{"compound": "BiSb", "space_group": "R3m", "system": "(11-20) surface, 4.4 Å film", "method": "WC", "remark": "doubtful", "work function φ [eV]": 4.35}
{"compound": "AuNi₂Ir", "space_group": "Pmmm, orthorhombic", "system": "(110)-oriented surface, film thickness 4.3 Å", "method": "GGA-PBE", "work function φ [eV]": 5.16}
{"compound": "CaPd2As2", "system": "(100) film, about 9 Å thick (on the ordered crystal's own axes), with P for the outermost As", "method": "WC", "work function φ [eV]": 3.84}
{"compound": "FeV", "space_group": "Pm3̄m, cubic", "system": "(110)-oriented surface, film thickness 4.0 Å", "method": "GGA-PBEsol", "work function φ [eV]": 4.69}
{"compound": "Au₃Pd", "system": "(111) surface slab, thickness ≈ 9 Å, Cu substituted for the outermost Au", "method": "GGA-PBEsol", "work function φ [eV]": 4.75}
{"compound": "Ag", "space_group": "R3̄m, rhombohedral", "system": "(0001)-oriented surface, film thickness 21.0 Å", "measured": "Ag (Fm-3m): work function = 4.7 eV (mean of literature values)", "method": "PBE+D3", "work function φ [eV]": 4.44}
{"compound": "TiAl2", "space_group": "Cmmm", "system": "(100) surface, 7.8 Å film", "method": "DFT-LDA", "work function φ [eV]": 4.32}
{"compound": "NiCoGe₂", "space_group": "Pmn2₁, orthorhombic", "system": "(010)-oriented surface, film thickness 21.3 Å", "method": "GGA-PBE", "work function φ [eV]": 4.64}
{"compound": "PdNiGe2", "space_group": "Pmn21", "system": "(100) surface, 14.3 Å film", "method": "r2SCAN meta-GGA", "work function φ [eV]": 4.64}
{"compound": "RuCo", "space_group": "Cmcm, orthorhombic", "system": "(001)-oriented surface, film thickness 5.9 Å", "method": "GGA-PBEsol", "work function φ [eV]": 5.18}
{"compound": "NiIrGeSi", "space_group": "Pmm2, orthorhombic", "system": "(110)-oriented surface, film thickness 4.5 Å", "method": "r²SCAN+rVV10", "work function φ [eV]": 5.05}
{"compound": "AlTi", "space_group": "P4/nmm, tetragonal", "system": "(100)-oriented surface, film thickness 5.6 Å", "method": "GGA-PBEsol", "work function φ [eV]": 3.66}
{"compound": "lacunar spinel Nb₄GaSe₈", "system": "(001)-oriented surface, film thickness 5.2 Å", "method": "DFT-LDA", "work function φ [eV]": 4.98}
{"compound": "FeSe", "space_group": "P4/nmm, tetragonal", "system": "nanosheet, 2-layer-thick film", "measured": "FeSe (P4/nmm): work function = 5.05 eV (on the (001) face, by laser photoemission, on a cleaved crystal)", "method": "rev-vdW-DF2", "remark": "doubtful", "work function φ [eV]": 4.58}
{"compound": "InS", "system": "P_S in a sheet, P doping level: 25%", "method": "GGA-PBEsol", "remark": "doubtful", "work function φ [eV]": 5.56}
{"compound": "ZnLi₂Ge", "space_group": "F4̄3m, cubic", "system": "(110)-oriented surface, film thickness 10.8 Å", "method": "DFT-LDA", "work function φ [eV]": 3.19}
{"compound": "NbSSe", "space_group": "R3m, rhombohedral", "system": "nanosheet, 2-layer-thick film", "method": "DFT-LDA", "remark": "doubtful", "work function φ [eV]": 6.05}
{"compound": "HfSe", "space_group": "P6̄m2, hexagonal", "system": "(112̄0)-oriented surface, film thickness 8.7 Å", "method": "DFT-LDA", "work function φ [eV]": 3.86}
{"compound": "NiRe₃", "space_group": "P6₃/mmc, hexagonal", "system": "(0001)-oriented surface, film thickness 6.6 Å", "method": "GGA-PBE", "work function φ [eV]": 5.27}
{"compound": "Au", "system": "(111)-oriented surface, film thickness 12.0 Å", "measured": "work function = 5.26 eV (fcc, single crystal, (111) face)", "method": "DFT-LDA", "work function φ [eV]": 5.64}
{"compound": "HfTaC2", "space_group": "R-3m", "system": "(11-20) surface, 9.5 Å film", "method": "DFT-LDA", "work function φ [eV]": 4.04}
{"compound": "PdZnMg₂", "space_group": "Fm3̄m, cubic", "system": "(110)-oriented surface, film thickness 6.9 Å", "method": "r2SCAN meta-GGA", "work function φ [eV]": 3.99}
{"compound": "Ti2AuCu", "space_group": "P4mm", "system": "(110) surface, 6.8 Å film", "method": "GGA-PBEsol", "work function φ [eV]": 4.44}
{"compound": "rhombohedral AgSbTe₂", "system": "(112̄0)-oriented surface, film thickness 6.5 Å", "method": "GGA-PBE", "work function φ [eV]": 4.60}